Calculated properties

[vdW-DF2] barium strontium calcium telluride Ba2SrCaTe4 (space group #10), As_Te (next to 3 Ba, 2 Ca and 1 Sr), 6.25% As substitution: calculated widest band gap in the vicinity of the Fermi level = 1.593 eV, calculated electronic gap between occupied and empty levels = 0.000 eV
[HSE06] magnesium cadmium mercury selenide MgCd2HgSe4 (space group #25), neutral Cd_Hg, 32-atom host supercell: calculated widest band gap in the vicinity of the Fermi level = 1.527 eV, calculated electronic gap between occupied and empty levels = 1.527 eV
[r2SCAN+rVV10] GeBi4Te7 (space group P-3m1): calculated widest band gap in the vicinity of the Fermi level = 0.785 eV, calculated electronic gap between occupied and empty levels = 0.785 eV; vs measured: band gap 0.17 eV (layered, alternating Bi2Te3 quintuple and GeBi2Te4 septuple layers, PbBi4Te7 type, single crystal, 23 K, ARPES)
[GGA-PBEsol] zinc-blende magnesium telluride, Ge_Te, substituted fraction x = 1/16: calculated widest band gap in the vicinity of the Fermi level = 1.407 eV, calculated electronic gap between occupied and empty levels = 0.000 eV; vs measured: undoped MgTe (F-43m): band gap 3.67 eV (2 K)
[HSE06] PbCd2Te3 (space group P1), neutral Pb-on-Cd antisite (site 1 of 4), 36-atom cell: calculated widest band gap in the vicinity of the Fermi level = 1.188 eV, calculated electronic gap between occupied and empty levels = 1.188 eV
[HSE06] strontium manganese nitride Sr3MnN3 (space group #63), Cd_Mn, substituted fraction x = 1/4 (remark: doubtful: the result may owe much to the strain of another method's geometry): calculated widest band gap in the vicinity of the Fermi level = 0.565 eV, calculated electronic gap between occupied and empty levels = 0.565 eV
[DD-RSH-CAM] Zn8SSe7 (space group #156), neutral V_Se (site 7 of 7), 48-atom host supercell: calculated widest band gap in the vicinity of the Fermi level = 2.974 eV, calculated electronic gap between occupied and empty levels = 2.974 eV
[HSE06] magnesium mercury selenide MgHgSe2 (space group #1): calculated widest band gap in the vicinity of the Fermi level = 1.704 eV, calculated electronic gap between occupied and empty levels = 1.704 eV
[HSE06] beta-lead dioxide (space group #136), Rh_Pb, substituted fraction x = 1/8 (remark: doubtful: the moment doesn't fit the electron count, so bands are partly filled on this k-mesh): calculated widest band gap in the vicinity of the Fermi level = 0.312 eV, calculated electronic gap between occupied and empty levels = 0.000 eV, net μ_spin per cell = 1.25 Bohr magnetons, largest local magnetic moment (spin contribution) = 0.828 Bohr magnetons; vs measured: undoped PbO2 (β, P42/mnm): optical gap 1.7 eV
[HSE06] CaFeSbO5 (space group #15): calculated widest band gap in the vicinity of the Fermi level = 4.073 eV, calculated electronic gap between occupied and empty levels = 4.073 eV, largest local magnetic moment (spin contribution) = 3.962 Bohr magnetons
[DSH] potassium barium thallium iodide KBa2TlI6 (space group #146), neutral V_I (site 1 of 2), 30-atom host supercell: calculated widest band gap in the vicinity of the Fermi level = 3.176 eV, calculated electronic gap between occupied and empty levels = 1.981 eV, net μ_spin per cell = 1 Bohr magnetons, largest local magnetic moment (spin contribution) = 0.221 Bohr magnetons
[HISS] Mg3Ga2GeO8 (space group #8), neutral V_O (site 1 of 8), 28-atom host supercell: calculated widest band gap in the vicinity of the Fermi level = 3.414 eV, calculated electronic gap between occupied and empty levels = 3.414 eV
[DD-r2SCANH] Bi2Ge3O9 (space group P63/m): calculated widest band gap in the vicinity of the Fermi level = 5.972 eV, calculated electronic gap between occupied and empty levels = 5.972 eV
[DD-r2SCANH] strontium bismuth oxide SrBiO3 (space group #146), neutral V_Sr (site 1 of 2), 30-atom host supercell (remark: doubtful: the moment doesn't fit the electron count, so bands are partly filled on this k-mesh): calculated widest band gap in the vicinity of the Fermi level = 0.756 eV, calculated electronic gap between occupied and empty levels = 0.000 eV, net μ_spin per cell = 1 Bohr magnetons, largest local magnetic moment (spin contribution) = 0.123 Bohr magnetons
[r²SCAN] Cd4ZnSTe4 (space group #160), P_Te (site 1 of 4), substituted fraction x = 1/16 (remark: doubtful: the moment doesn't fit the electron count, so bands are partly filled on this k-mesh): calculated widest band gap in the vicinity of the Fermi level = 0.738 eV, calculated electronic gap between occupied and empty levels = 0.000 eV
[optPBE-vdW] K2HgTe2 (space group Ibam), Bi substituting for Te, 1 in 12 (remark: doubtful): calculated widest band gap in the vicinity of the Fermi level = 0.698 eV
[HSEsol] Sr2Zn3O5 (space group Immm): calculated widest band gap in the vicinity of the Fermi level = 1.929 eV, calculated electronic gap between occupied and empty levels = 1.929 eV
[WC] akimotoite (magnesium metasilicate) (space group #148), Sb_Si, substituted fraction x = 1/8: calculated widest band gap in the vicinity of the Fermi level = 2.952 eV, calculated electronic gap between occupied and empty levels = 0.238 eV; vs measured: undoped MgSiO3 (enstatite, Pbca): band gap 8.8 eV (300 K, normal-incidence specular reflectance)
[r2SCAN+rVV10] MgS (magnesium sulfide) (space group #186), Se_S (site 2 of 3), substituted fraction x = 1/24: calculated widest band gap in the vicinity of the Fermi level = 3.929 eV, calculated electronic gap between occupied and empty levels = 3.929 eV
[r²SCAN] barium aluminum nitride Ba3AlN3 (space group #176), Sn_Al, substituted fraction x = 1/6: calculated widest band gap in the vicinity of the Fermi level = 0.466 eV, calculated electronic gap between occupied and empty levels = 0.000 eV
[r2SCANh] BaSnO3 (barium stannate) (space group #140), N_O (site 2 of 2), substituted fraction x = 1/18 (remark: doubtful): calculated widest band gap in the vicinity of the Fermi level = 1.479 eV, calculated electronic gap between occupied and empty levels = 1.479 eV; vs measured: undoped BaSnO3 (Pm-3m): band gap 3.15 eV (powder, diffuse reflectance)
[HSEsol] CdRh2O4 (space group Fd-3m), neutral Rh-on-Cd antisite, 28-atom cell: calculated widest band gap in the vicinity of the Fermi level = 2.095 eV, calculated electronic gap between occupied and empty levels = 2.095 eV, net μ_spin per cell = 3 Bohr magnetons, largest local magnetic moment (spin contribution) = 2.204 Bohr magnetons
[GGA-PBEsol] Cs2TeO2F4 (space group C2/m): calculated widest band gap in the vicinity of the Fermi level = 3.084 eV, calculated electronic gap between occupied and empty levels = 3.084 eV
[DD-r2SCANH] magnesium lanthanum aluminum sulfide MgLa3AlS7 (space group #173): calculated widest band gap in the vicinity of the Fermi level = 3.829 eV, calculated electronic gap between occupied and empty levels = 3.829 eV
[HSE06] CaSiF6 (calcium hexafluorosilicate) (space group #225): calculated widest band gap in the vicinity of the Fermi level = 9.716 eV, calculated electronic gap between occupied and empty levels = 9.716 eV
[r²SCAN] sodium lithium zirconium oxide Na2Li2ZrO4 (space group #12): calculated widest band gap in the vicinity of the Fermi level = 4.086 eV, calculated electronic gap between occupied and empty levels = 4.086 eV
[mBEEF] Pb4Sn3S2Te5 (space group #1), Li_Sn (next to 3 S and 3 Te), substituted fraction x = 1/6: calculated widest band gap in the vicinity of the Fermi level = 0.392 eV, calculated electronic gap between occupied and empty levels = 0.000 eV
[LDA] cubic barium zirconate (space group #221): calculated widest band gap in the vicinity of the Fermi level = 3.100 eV, calculated electronic gap between occupied and empty levels = 3.100 eV; vs measured: band gap 5.3 eV (cubic perovskite)
[r²SCAN] Li9NS3 (space group #221), neutral He_i, 52-atom host supercell: calculated widest band gap in the vicinity of the Fermi level = 2.928 eV, calculated electronic gap between occupied and empty levels = 2.928 eV
[HSE06] CdZn4SeTe4 (space group #8), Hg_Cd, substituted fraction x = 1/5: calculated widest band gap in the vicinity of the Fermi level = 1.809 eV, calculated electronic gap between occupied and empty levels = 1.809 eV
[HSE06] BaGaSnH (space group P3m1), Sb substituting for Sn, 1 in 9: calculated widest band gap in the vicinity of the Fermi level = 0.562 eV, calculated electronic gap between occupied and empty levels = 0.000 eV
[HISS] scandium gallium aluminum nitride Sc3Ga2Al3N8 (space group #156), neutral V_Al (site 3 of 3), 64-atom host supercell: calculated widest band gap in the vicinity of the Fermi level = 1.625 eV, calculated electronic gap between occupied and empty levels = 0.965 eV, net μ_spin per cell = 3 Bohr magnetons, largest local magnetic moment (spin contribution) = 0.706 Bohr magnetons